Simulation summary

At the r2SCAN level, triclinic bismuth niobium oxide BiNbO4 in No. 2 shows a V/N of 13.8 Å^3/atom. Experiment gives it a volume of 13.55 Å³/atom (diffraction).

At the r2SCANh level, melilite-type Er2Be2SiO7 (remark: 4f levels left out) shows a theoretical energy gap of 6.74 eV.

According to r2SCAN, tetragonal barium tantalum oxide Ba3Ta2O8 in No. 88 has a net spin moment of 0.00 Bohr magnetons per atom.

According to PBEsol, orthorhombic BaIn2 intermetallic in No. 74 has a resistivity of a square wire of width 8 nm at 300 K of 53.3 uOhm cm.

At the r2SCAN level, orthorhombic La3Co2Sn7 intermetallic in No. 65 shows a bulk modulus K of 71 GPa.

At the r2SCAN+rVV10 level, tetragonal lanthanum silicide La3Si2 in No. 127 (remark: the magnetic order is undecided) shows a max. atomic moment of 0.12 μ_B, a saturation magnetic polarisation Js of 0.06 T, an unsigned degree of spin polarisation at EF of 32 % and a magnetic energy difference ΔE = E_other − EFM (lowest-energy other order) of 4 meV per magnetic atom.

At the r2SCAN level, chalcopyrite CuAlTe2 (temperature: 300) shows a lattice thermal conductivity along the c axis at 300 K (BTE, r2SCAN) of 9.75 W/m·K. Experiment gives it a thermal conductivity of 0.032 W/(cm K) (chalcopyrite).

At the r2SCAN level, wolframite-type ScTaO4 shows a density ρ of 6.89 g/cc, a signed distance to the hull of all other phases (positive above) of -71 meV per atom and a cohesive energy per atom of 7.37 eV/atom.

At the r2SCAN level, Sc2NiS in R-3m shows a G-modulus of 42 GPa and an E of 109 GPa.

At the HSE06 level, Ag2MgSiTe4 in I-42m (temperature: 300) shows a lattice contribution to the thermal conductivity at 300 K, maximum over all directions (Boltzmann transport, HSE06) of 1.49 W/m·K, an isotopically pure mean κL at 300 K (HSE06, BTE) of 1.42 W/m·K, a proportion of heat-carrying phonon scattering due to 4-phonon interactions at 300 K (Peierls-Boltzmann equation, HSE06 hybrid functional) of 24.7 %, a phonon mean free path at which the normalized cumulative κL reaches 0.5 (BTE with HSE06, T = 300 K) of 40.4 nm, a phonon thermal conductivity along a at 300 K from the BTE with HSE06 force constants of 1.49 W/m·K and a κph,b (300 K, HSE06 BTE) of 1.49 W/m·K.

At the r2SCAN level, cubic RuGa12 intermetallic in No. 229 shows a clean-limit λL (r2SCAN, SOC-corrected where applicable) of 42 nm, a clean-limit coherence length (r2SCAN, with any SOC correction) of 2052 nm, a λ × mean-squared phonon energy from r2SCAN (SOC correction included, if any) of 121 meV² and an Allen–Dynes logarithmic average frequency of 14.4 meV.

According to r2SCAN, an orthorhombic iron copper germanide Fe2CuGe2(011) slab in No. 51 has an electron work function of 4.80 eV.